DFT results

compound	space group	case	functional	remark	result	experiment
tetragonal Na2Ni2CS	P4mm	-	DFT-PBEsol	-	volume 17.1 Å³/atom	-
tetragonal Fe2PdNi	P4/mmm	ε_biax = +1.5% in the (001) plane	EAM (force field)	-	volume 12.5 Å³/atom	-
rhombohedral CdZn3S3Se	R3m	ε_biax = +3% in the (0001) plane	DFT-PBEsol	-	volume 22.1 Å³/atom	-
AgBiCl4	-	two-dimensional crystal, uniaxial Δa/a0 = +4% at fixed transverse dimensions, with a the shortest lattice vector	DFT-PBEsol	-	mean electron effective mass 0.55 m_e	-
tetragonal ScH2F	P4/mmm	-	DFT-PBE	-	hole mass (harmonic mean over directions) 0.655 m_e; shear modulus (Hill average) 27.30 GPa; Young's modulus (Hill average) 70.54 GPa; elastic constant C11 121.0 GPa; elastic constant C12 4.09 GPa	-
InSbSe2Te	-	two-dimensional crystal	optB86b-vdW	doubtful	ionization energy 5.76 eV	-
tetragonal vanadium dioxide	I4_1/amd	-	DFT-PBEsol	-	net magnetic moment 0.33 μB/atom	-
stannite CZTSe	-	ε_biax = +0.75% in the (100) plane	PET-OMat-S+D3(BJ) (machine-learned potential)	-	energy relative to the unstrained cell 0.466 meV/atom; mean in-plane stress, positive in tension 0.444 GPa	-
monoclinic RuSTe	Cm	ε_biax = -1% in the (001) plane	SevenNet-l3i5 (machine-learned potential)	-	energy relative to the unstrained cell 1.306 meV/atom; mean in-plane stress, positive in tension -0.979 GPa	-
monoclinic PbCd5S3Se3	Cm	[100]–[010] shear strain: +1.5%	HSE06@PBE	-	calculated smallest direct gap 2.078 eV	-
InGaAlP3	Cm	-3% uniaxial strain along [010]	DFT-PBE	without LO-TO splitting	highest zone-center phonon frequency 421 cm-1	-
trigonal CdZnSSe	P3m1	-	GW (G₀W₀@PBE)	-	calculated smallest direct gap 1.905 eV	Cd0.5Zn0.5S0.5Se0.5 (wurtzite, P63mc): band gap = 2.43 eV (film, 300 K, optical transmission)
orthorhombic NaLiFe2F6	Amm2	spins antiparallel between neighbouring (100) planes	vdW-DF-cx	-	volume 10.9 Å³/atom	-
tetragonal ordered Hf0.5Ti0.5O2	I-4m2	ε_biax = +1% in the (001) plane	DFT-PBEsol	-	lowest optical phonon at the zone centre (negative if imaginary) -146.8 cm⁻¹; mean electronic relative permittivity 5.441; long-wavelength refractive index (mean over directions) 2.333; birefringence (extraordinary less ordinary index) -0.141	Hf0.5Ti0.5O2 (orthorhombic, Pbcn): refractive index = 2.08 (film, at 550 nm, as deposited, XPS Hf:Ti 0.48:0.52)
tetragonal ordered Sc0.8Ga0.2N	I4/m	-	DFT-PBEsol	-	volume 10.9 Å³/atom	-
monoclinic ScGa2PO7	Cm	-1.5% uniaxial strain parallel to [010]	PET-OMat-S (machine-learned potential)	-	energy relative to the unstrained cell 0.988 meV/atom; uniaxial stress, positive in tension -1.701 GPa	-
rhombohedral In4GaP3As2	R3m	(0001)-plane biaxial strain: +2.4%, cell clamped out of plane	DFT-PBEsol	-	energy relative to the unstrained cell 12.57 meV/atom; mean in-plane stress, positive in tension 3.210 GPa	-
rhombohedral ordered Cd0.5Zn0.5O	R3m	(11-20)-plane biaxial strain: +1%, cell clamped out of plane	DFT-PBE	-	energy relative to the unstrained cell 1.967 meV/atom; mean in-plane stress, positive in tension 2.350 GPa	-
trigonal Ti2VSnSe8	P-3m1	ε_biax = -2.4% in the (0001) plane	DFT-PBE	-	net magnetic moment 0.09 μB/atom	-
orthorhombic Cd2HgSTe2	Imm2	+0.8% uniaxial strain parallel to [001]	DFT-HSE06	-	calculated smallest direct gap 0.636 eV	-
hexagonal LaOs3Si2	P6/mmm	+1% uniaxial strain parallel to [11-20]	DFT-PBEsol	doubtful	density of states within about 0.2 eV of the Fermi level 0.892 states/eV per atom; energy relative to the unstrained cell 0.965 meV/atom	-
tetragonal Mn2ZnCuIn8	P422	-	DFT-PBEsol	-	density of states within about 0.4 eV of the Fermi level 0.570 states/eV per atom; spin polarisation near the Fermi level -1.44 %; largest spin moment on one atom 3.164 μB	-
tetragonal SrPbTi2O6	P4/mmm	ε_biax = +2.4% in the (001) plane	DFT-r2SCAN	-	volume 12.4 Å³/atom	-
Ge2SiN4	I-42d	-3% uniaxial strain along [100]	DFT-PBE	-	volume 10.8 Å³/atom	-